Computed values

When Pb2MnO4 (P-421c) (r2SCAN+U relaxed structure) is calculated with LC-ωPBE, the computed smallest direct gap is 7.52 eV. When K2PdSe10 (Pbam) (lattice parameters and atomic positions from r2SCAN+rVV10) is calculated with G₀W₀@r2SCAN, the computed smallest direct gap is 1.77 eV. We ran PET-OMat (a learned potential that was trained on PBE), at its own relaxed structure and not DFT's on IrS2 (Pnma) and found that its mean atomic volume is 17.1 Å³ per atom. Experimentally, it has a volume of 16.54 Å³/atom (diffraction). We ran DFT-PBEsol on rock-salt yttrium antimonide (Fm-3m) and found that its mean atomic volume is 28.6 Å³ per atom. Measurements on it find a volume of 29.28 Å³/atom (diffraction).